| Formula | Space group | System | Functional | Average volume per atom [Å3/atom] | experiment |
|---|---|---|---|---|---|
| MoSSe | No. 187 | +3% biaxial strain in the (0001) plane | PET-OMAD-S+D3(BJ) (machine-learned potential) | 18.2 | - |
| HfSiO4 | Cmmm | - | LAK | 10.2 | HfSiO4 (I41/amd): volume 10.73 Å³/atom (diffraction) |
| GeBi2S2Te2 | No. 160 | at 0.5 GPa | rVV10 | 28.6 | - |
| Ge2ZrTiO6 | No. 99 | - | GGA-PBEsol | 12.9 | - |
| IrPt3Ni4Si8 | No. 6 | - | PET-OMat-S (machine-learned potential) | 13.7 | - |
| WReSSe3 | No. 156 | - | PBE+D3(BJ) | 19.0 | - |
| ordered Pd2Ge0.75Si0.25 | No. 25 | - | DFT-LDA | 14.1 | - |
| MgCd3Se2Te2 | No. 156 | - | GGA-PBEsol | 30.6 | - |
| ordered Ge0.25Si0.75 | No. 156 | - | PET-MAD-S 1.6 (machine-learned potential) | 20.8 | - |
| Cs2SnI6 double perovskite | - | +1% uniaxial strain along [001] | r²SCAN | 46.3 | unstrained Cs2SnI6 (Fm-3m): volume 43.67 Å³/atom (293 K, diffraction) |
| L10 PdFe | - | - | GGA-PBE | 13.8 | - |
| elpasolite (K2NaAlF6) | - | -2.25% biaxial strain in the (111) plane | r²SCAN | 12.8 | unstrained K2NaAlF6 (Fm-3m): volume 13.36 Å³/atom (diffraction) |
| wurtzite GaAs | No. 186 | - | GGA-PBE | 24.0 | GaAs (F-43m): volume 22.59 Å³/atom (diffraction) |
| Pb5Zr3Sn2O15 | No. 160 | - | MACE-MPA-0 (machine-learned potential) | 15.0 | - |
| NaReO4 | I41/a | +2.4% biaxial strain in the (001) plane | GGA-PBEsol | 14.3 | - |
| ordered ZnTe0.75Se0.25 | No. 215 | - | revTPSS | 26.8 | - |
| LiAgSe | No. 129 | - | revTPSS | 17.5 | - |
| alpha-WB | No. 141 | +0.8% biaxial strain in the (001) plane | r²SCAN | 10.5 | unstrained WB (I41/amd): volume 10.27 Å³/atom (diffraction) |
| GaAl2P3 | No. 156 | - | PBE+D3(BJ) | 20.4 | - |
| BiTeCl | No. 186 | - | DFT-LDA | 30.7 | - |
| Sr2ZrN2F2 | I4/mmm | at 10 GPa | GGA-PBE | 15.7 | - |
| Na6ZnSn2 | No. 12 | - | GGA-PBEsol | 27.6 | volume 28.26 Å³/atom (293 K, diffraction) |
| ScP2S4I | P4/mmm | at 6 GPa | GGA-PBEsol | 21.8 | - |
| ordered Ge0.25Si0.75O2 | No. 12 | +0.75% biaxial strain in the (100) plane | SevenNet-l3i5 (machine-learned potential) | 8.5 | - |